AlIn5P2As3Sb in Pm was studied in DFT (PBEsol), where its mean atomic volume equals 27.2 A^3/atom. Hf5CN4 in I4/mmm was studied in DFT (PBEsol), where its mean atomic volume equals 11.6 A^3/atom. Within hybrid DFT (HSE06), Nb5VCr2 in C2 is found to have a mean atomic volume of 15.7 A^3/atom. Within hybrid DFT (HSE06), ordered Ag2HgSi0.5Ge0.5S4 in Pm is found to have a mean atomic volume of 22.9 A^3/atom. VPd5 in Cmmm was studied in PET-OMat-S (machine-learned potential), where its mean atomic volume equals 14.9 A^3/atom. Ti2NbGe in P2_1/m was studied in hybrid DFT (HSE06), where its mean atomic volume equals 16.2 A^3/atom. Within DFT (PBEsol), TiMnIrGe in F-43m is found to have a mean atomic volume of 13.1 A^3/atom. Within DFT (r2SCAN), Sc5Pd4Al in P4/mmm is found to have a mean atomic volume of 18.2 A^3/atom. Al2In4PAs5 in P1 was studied in hybrid DFT (HSE06), where its mean atomic volume equals 25.9 A^3/atom. Ca3AuIn3Ge2 in P-62m was studied in DFT (r2SCAN), where its mean atomic volume equals 23.6 A^3/atom. Within DFT (r2SCAN), Ti3Mo2Rh in P4/mmm is found to have a mean atomic volume of 15.4 A^3/atom. Co4PtNi3 in R3m was studied in DFT (r2SCAN), where its mean atomic volume equals 11.5 A^3/atom. Within DFT (PBEsol), ordered Sn2HgS1.5Te1.5 in Pm is found to have a mean atomic volume of 28.6 A^3/atom. Ba2Pb6Se5S3 in I4/mmm was studied in DFT (r2SCAN), where its mean atomic volume equals 30.3 A^3/atom. BeCdSn4Zn2Te8 in P-1 was studied in PET-OMAD-S (machine-learned potential), where its mean atomic volume equals 26.5 A^3/atom. Within r²SCAN+rVV10, AgCd2AlO4 in I-42m is found to have a mean atomic volume of 14.1 A^3/atom. Within DFT (PBEsol), ordered SrS0.25Te0.125Se0.625 in Immm is found to have a mean atomic volume of 29.7 A^3/atom. ordered Hf0.5Zr2.5C2 in C2/m was studied in DFT (r2SCAN), where its mean atomic volume equals 15.5 A^3/atom. Fe7Co2 in P-3m1 was studied in DFT (PBEsol), where its mean atomic volume equals 11.0 A^3/atom. ZrNiGe in P4/nmm was studied in DFT (PBEsol), where its mean atomic volume equals 15.4 A^3/atom. Within SevenNet-l3i5 (machine-learned potential), Fe3Ni4Ga in I4/mmm is found to have a mean atomic volume of 11.4 A^3/atom. Within r²SCAN+D3(BJ), strontium zinc oxide (SrZnO2) in P3_121 is found to have a mean atomic volume of 15.0 A^3/atom. Measurements on SrZnO2 (Pnma) find a volume of 13.90 Å³/atom (diffraction). ordered PbSnS0.5Te0.75Se0.75 in P2/m was studied in PET-MAD-S 1.6 (machine-learned potential), where its mean atomic volume equals 29.8 A^3/atom. Within r²SCAN+D3(BJ), ScAl5N6 in P31m is found to have a mean atomic volume of 10.9 A^3/atom.